Computed values

According to GGA-PBE, BiGa(BO3)2 [R-3] has an average volume per atom of 11.0 Å^3/atom.

At the r²SCAN level, Sr5Cr4O9 [Cmmm] shows an average volume per atom of 14.4 Å^3/atom.

Measurements on MgNi2 (P63/mmc) find a volume of 13.29 Å³/atom (diffraction). According to r²SCAN, MgNi2 [Fd-3m] has an average volume per atom of 12.8 Å^3/atom.

According to r²SCAN, half-Heusler TaPtGa has an average volume per atom of 18.2 Å^3/atom.

Experiment gives Ca2CdSb2 (Pnma) a volume of 29.25 Å³/atom (120 K, diffraction). According to r2SCAN+rVV10, Ca2CdSb2 [Pnma] has an average volume per atom of 29.3 Å^3/atom.

At the r²SCAN level, TaVCoB5 [Amm2] shows an average volume per atom of 8.3 Å^3/atom.

As measured, MgIn2S4 (Fd-3m) has a volume of 21.80 Å³/atom (diffraction). According to r2SCAN+rVV10, magnesium indium sulfide [R-3m] has an average volume per atom of 23.7 Å^3/atom.

In experiments on Sr(IO3)2 (P-1), the volume is 16.06 Å³/atom (296 K, diffraction). According to HSE06+D3, Sr(IO3)2 [P-3] has an average volume per atom of 16.0 Å^3/atom.

At the r²SCAN level, NaMn3O4 [Pm-3m] shows an average volume per atom of 10.3 Å^3/atom.

According to r2SCAN+U, Rb3Mn2F9 [C2] has an average volume per atom of 15.5 Å^3/atom.

According to r²SCAN, K2LiAlH6 [P-3m1] has an average volume per atom of 13.2 Å^3/atom.

As measured, Zr2N2S (P63/mmc) has a volume of 14.47 Å³/atom (diffraction). According to GGA-PBE, Zr2N2S [P63/mmc] has an average volume per atom of 14.7 Å^3/atom.

According to HSEsol, Li4BaTe3 [P4/mmm] has an average volume per atom of 25.5 Å^3/atom.

At the r²SCAN level, CoNiB [P4/mbm] shows an average volume per atom of 8.6 Å^3/atom.

At the GGA-PBE level, ordered Na0.5Li0.5NbO3 [P2/m] shows an average volume per atom of 12.1 Å^3/atom.

According to r2SCAN+rVV10, Gd2O2Br [I4/mmm] has an average volume per atom of 18.8 Å^3/atom.

At the r²SCAN level, L21 Pd2ZrAl shows an average volume per atom of 16.6 Å^3/atom.

According to r2SCAN+rVV10, CsMnAs [P4/nmm] has an average volume per atom of 28.2 Å^3/atom.

At the r2SCAN+rVV10 level, Tl2AgAsS4 [C2/c] shows an average volume per atom of 25.8 Å^3/atom.

At the r²SCAN level, RhBC2N2 [P-4m2] shows an average volume per atom of 8.7 Å^3/atom.

At the r²SCAN level, AlMo3Se3 [P63/m] shows an average volume per atom of 21.1 Å^3/atom.

According to r²SCAN, La2Cr2O3S2 [I4/mmm] has an average volume per atom of 16.4 Å^3/atom.

At the r2SCAN+D4 level, tetragonal germanium arsenide shows an average volume per atom of 20.1 Å^3/atom.

At the GGA-PBE level, AgSrF4 [I4/mcm] shows an average volume per atom of 16.2 Å^3/atom.

According to r²SCAN, Tl3NbSe4 [I-43m] has an average volume per atom of 31.5 Å^3/atom.

Measurements on NiS (P63/mmc) find a volume of 13.60 Å³/atom (diffraction). At the r2SCAN+rVV10 level, α-nickel monosulfide [P63/mmc] shows an average volume per atom of 13.9 Å^3/atom.

At the r2SCAN+U level, Sr2AlWO6 [I4/mmm] shows an average volume per atom of 11.7 Å^3/atom.

At the r²SCAN level, ScHfZr [Pmmn] shows an average volume per atom of 23.3 Å^3/atom.

At the r²SCAN level, Ba3WO6 [Fm-3m] shows an average volume per atom of 17.4 Å^3/atom.

At the HSE level, La2CoMnO6 [P21/c] shows an average volume per atom of 11.8 Å^3/atom.

According to r²SCAN, ordered MnSe0.5S0.5 [R3m] has an average volume per atom of 23.0 Å^3/atom.

At the r²SCAN level, KSr2NCl2 [P-3m1] shows an average volume per atom of 24.9 Å^3/atom.